Computed values

Task: estimate the G₀W₀@r2SCAN result for ZrOSe [P4/nmm].
Answer: minimum direct gap from r²SCAN-based G₀W₀ 1.59 eV and smallest vertical gap minus band gap by single-shot GW on r2SCAN orbitals 0.00 eV

Q: What does G₀W₀@r2SCAN give for lutetium oxide chloride [R-3m] (start: r²SCAN)?
A: The minimum direct gap from r²SCAN-based G₀W₀ is 7.12 eV and the smallest vertical gap minus band gap by single-shot GW on r2SCAN orbitals is 0.15 eV.

Q: What does G₀W₀@r2SCAN give for lutetium oxide fluoride [R-3m]?
A: The minimum direct gap from r²SCAN-based G₀W₀ is 7.57 eV and the smallest vertical gap minus band gap by single-shot GW on r2SCAN orbitals is 0.34 eV.

Task: estimate the G₀W₀@r2SCAN result for sulvanite-type copper tantalum telluride (start: r²SCAN).
Answer: minimum direct gap from r²SCAN-based G₀W₀ 2.23 eV and smallest vertical gap minus band gap by single-shot GW on r2SCAN orbitals 0.43 eV

Task: estimate the G₀W₀@r2SCAN result for 1T-zirconium(IV) sulfide (start: r²SCAN).
Answer: minimum direct gap from r²SCAN-based G₀W₀ 2.62 eV and smallest vertical gap minus band gap by single-shot GW on r2SCAN orbitals 0.67 eV

Task: estimate the G₀W₀@r2SCAN result for lutetium orthotantalate [P2<sub>1</sub>/c].
Answer: minimum direct gap from r²SCAN-based G₀W₀ 5.67 eV and smallest vertical gap minus band gap by single-shot GW on r2SCAN orbitals 0.00 eV

Q: What does G₀W₀@r2SCAN give for AgSbP<sub>2</sub>Se<sub>6</sub> [P-31c] (start: r²SCAN)?
A: The minimum direct gap from r²SCAN-based G₀W₀ is 1.91 eV and the smallest vertical gap minus band gap by single-shot GW on r2SCAN orbitals is 0.10 eV.

Task: estimate the G₀W₀@r2SCAN result for 3R-molybdenum sulfoselenide.
Answer: minimum direct gap from r²SCAN-based G₀W₀ 1.97 eV and smallest vertical gap minus band gap by single-shot GW on r2SCAN orbitals 0.70 eV

Task: estimate the G₀W₀@r2SCAN result for the barium lutetium oxide Ba<sub>3</sub>Lu<sub>2</sub>O<sub>6</sub> [I4/mmm].
Answer: minimum direct gap from r²SCAN-based G₀W₀ 4.01 eV and smallest vertical gap minus band gap by single-shot GW on r2SCAN orbitals 0.00 eV

Task: estimate the G₀W₀@r2SCAN result for LaHS [P6<sub>3</sub>/mmc] (start: r²SCAN).
Answer: minimum direct gap from r²SCAN-based G₀W₀ 3.71 eV and smallest vertical gap minus band gap by single-shot GW on r2SCAN orbitals 0.00 eV

Q: What does G₀W₀@r2SCAN give for AlAgP<sub>2</sub>Se<sub>6</sub> [P-31c] (start: r²SCAN)?
A: The minimum direct gap from r²SCAN-based G₀W₀ is 2.35 eV and the smallest vertical gap minus band gap by single-shot GW on r2SCAN orbitals is 0.09 eV.

Q: What does G₀W₀@r2SCAN give for potassium disulfate [C2/c]?
A: The minimum direct gap from r²SCAN-based G₀W₀ is 9.58 eV and the smallest vertical gap minus band gap by single-shot GW on r2SCAN orbitals is 0.05 eV.

Task: estimate the G₀W₀@r2SCAN result for silver(I) selenate [Fddd].
Answer: minimum direct gap from r²SCAN-based G₀W₀ 2.77 eV and smallest vertical gap minus band gap by single-shot GW on r2SCAN orbitals 0.23 eV

Task: estimate the G₀W₀@r2SCAN result for ZnCo2S4 [Fd-3m] (start: r²SCAN).
Answer: minimum direct gap from r²SCAN-based G₀W₀ 1.39 eV and smallest vertical gap minus band gap by single-shot GW on r2SCAN orbitals 0.07 eV

Task: estimate the G₀W₀@r2SCAN result for ScSBr [Pmmn].
Answer: minimum direct gap from r²SCAN-based G₀W₀ 3.93 eV and smallest vertical gap minus band gap by single-shot GW on r2SCAN orbitals 0.03 eV

Q: What does G₀W₀@r2SCAN give for cubic sodium chlorate (start: r²SCAN)?
A: The minimum direct gap from r²SCAN-based G₀W₀ is 9.71 eV and the smallest vertical gap minus band gap by single-shot GW on r2SCAN orbitals is 0.00 eV.

Q: What does G₀W₀@r2SCAN give for clinopyroxene ZnSiO3 [C2/c]?
A: The minimum direct gap from r²SCAN-based G₀W₀ is 6.86 eV and the smallest vertical gap minus band gap by single-shot GW on r2SCAN orbitals is 0.24 eV.

Experiment gives HgTe (F-43m) a band gap of 0.0 eV (300 K).
Q: What does G₀W₀@r2SCAN give for cinnabar mercuric telluride (start: r²SCAN)?
A: The minimum direct gap from r²SCAN-based G₀W₀ is 1.21 eV and the smallest vertical gap minus band gap by single-shot GW on r2SCAN orbitals is 0.23 eV.

Task: estimate the G₀W₀@r2SCAN result for NbLi<sub>4</sub>S<sub>2</sub>Cl<sub>3</sub> [P-6m2] (start: r²SCAN).
Answer: minimum direct gap from r²SCAN-based G₀W₀ 1.90 eV and smallest vertical gap minus band gap by single-shot GW on r2SCAN orbitals 0.24 eV

Task: estimate the G₀W₀@r2SCAN result for magnesium indium selenide [C2/m] (start: r²SCAN).
Answer: minimum direct gap from r²SCAN-based G₀W₀ 2.53 eV and smallest vertical gap minus band gap by single-shot GW on r2SCAN orbitals 0.15 eV

As measured, ZnSc2S4 (Fd-3m) has a band gap of 2.07 eV (powder, diffuse reflectance).
Q: What does G₀W₀@r2SCAN give for ZnSc2S4 [Fd-3m] (start: r²SCAN)?
A: The minimum direct gap from r²SCAN-based G₀W₀ is 2.07 eV and the smallest vertical gap minus band gap by single-shot GW on r2SCAN orbitals is 0.00 eV.

Q: What does G₀W₀@r2SCAN give for cubic rubidium hexabromostannate(IV)?
A: The minimum direct gap from r²SCAN-based G₀W₀ is 3.51 eV and the smallest vertical gap minus band gap by single-shot GW on r2SCAN orbitals is 0.00 eV.

Task: estimate the G₀W₀@r2SCAN result for tripotassium phosphide [P6<sub>3</sub>/mmc] (start: r²SCAN).
Answer: minimum direct gap from r²SCAN-based G₀W₀ 1.17 eV and smallest vertical gap minus band gap by single-shot GW on r2SCAN orbitals 0.06 eV

Task: estimate the G₀W₀@r2SCAN result for betaII-lithium zinc orthosilicate (start: r²SCAN).
Answer: minimum direct gap from r²SCAN-based G₀W₀ 7.20 eV and smallest vertical gap minus band gap by single-shot GW on r2SCAN orbitals 0.04 eV